Simulation summary

At the PBE+D3(BJ) level, NbMoS4 (P-6m2) shows a lowest optical phonon at the zone centre (negative if imaginary) of 29.44 cm⁻¹.
According to GGA-PBE, cubic ordered Mg0.75Cd0.25F2 (Pm-3m, No. 221) has a lowest optical phonon at the zone centre (negative if imaginary) of -172.6 cm⁻¹, a mean electronic relative permittivity of 2.277, a long-wavelength refractive index (mean over directions) of 1.509 and a birefringence (extraordinary less ordinary index) of 0.000.
At the HSE level, MgZnPI (P3m1) (+0.8% biaxial strain in the (0001) plane) shows a theoretical smallest direct gap of 1.699 eV.
At the GGA-PBE level, calcite-type FeBO3 (R-3c) shows a magnetic moment of 0.00 μB per atom.
At the BLYP level, rhombohedral TaNb2TiC3 (R3m, No. 160) shows a theoretical band gap of 0.00 eV.
According to RPBE, monoclinic ordered Zn0.5Cd0.5O (Cm, No. 8) (+1% biaxial strain in the (010) plane) has a theoretical band gap of 0.15 eV.
According to PW91, tetragonal Lu2CoGa8 (P4/mmm, No. 123) has a volume of 17.6 Å³ per atom.
At the GGA-PBEsol level, monoclinic Ag2CoSn (Pm, No. 6) (spins ferromagnetic) shows a volume of 16.4 Å³ per atom.
According to r²SCAN, orthorhombic Mn2WO6 (Cmce, No. 64) has a magnetic moment of 0.89 μB per atom.
According to GGA-PBEsol, rhombohedral BiAlO3 (R-3c, No. 167) has a hole mass (harmonic mean over directions) of 1.033 m_e.
Measurements on unstrained NbAs (non-centrosymmetric body-centred tetragonal (NbAs type), I41md) find a highest zone-centre phonon of 268.2 cm⁻¹ (single crystal, 300 K, polarized micro-Raman). At the CHGNet 0.3.0 (machine-learned potential) level, tetragonal NbAs (I41md, No. 109) (+2.4% biaxial strain in the (001) plane) (remark: without LO-TO splitting) shows a highest zone-center phonon of 171 cm⁻¹.
According to GGA-PBE, orthorhombic ZrVMn (Imma, No. 74) has a density of states within about 0.2 eV of the Fermi level of 0.849 states/eV per atom.
At the GGA-PBE level, trigonal LuYO3 (P3m1, No. 156) (+1% biaxial strain in the (0001) plane) shows an energy relative to the unstrained cell of 2.310 meV/atom and a mean in-plane stress, positive in tension of 2.755 GPa.
According to GGA-PBEsol, tetragonal TlBiGe2N4 (I-4, No. 82) (remark: doubtful) has a density of states within about 0.2 eV of the Fermi level of 0.226 states/eV per atom.
According to PET-OMAD-S (machine-learned potential), orthorhombic TiTa (Cmmm, No. 65) (-1.6% uniaxial strain along [100]) has an energy relative to the unstrained cell of 0.500 meV/atom and a uniaxial stress, positive in tension of -0.552 GPa.
According to GGA-PBE, Mn3Cu3ZnAl5 (P4mm) has a magnetic moment of 0.54 μB per atom.
At the TPSS level, rhombohedral Pt3CuAl4 (R3, No. 146) shows a volume of 14.4 Å³ per atom.
When MgO (Fm-3m) is measured, the volume is 9.31 Å³/atom (296 K, diffraction). According to GGA-PBEsol, cubic MgO (Fm-3m, No. 225) has a volume of 9.4 Å³ per atom.
At the GGA-PBEsol level, trigonal MgAl2CSi (P3m1, No. 156) (at 3 GPa) shows a density of states within about 0.2 eV of the Fermi level of 0.169 states/eV per atom.
At the revPBE level, tetragonal Ba2RuTaO6 (P4/mmm, No. 123) shows a magnetic moment of 0.10 μB per atom.
At the DFT-LDA level, tetragonal Ni3Al5 (P4/mmm, No. 123) (-1% biaxial strain in the (001) plane) shows a theoretical band gap of 0.00 eV.
According to GGA-PBE, InGa2AlP4 (Cm) has a shortest distance from P to its first shell of neighbours of 2.360 Å and a longest distance from P to its first shell of neighbours of 2.563 Å.
At the GGA-PBE level, PbMgSSe (R3m) (remark: without LO-TO splitting) shows a highest zone-center phonon of 325 cm⁻¹.
At the r²SCAN level, TaSiC2 (P3m1) shows a bulk modulus of 215 GPa.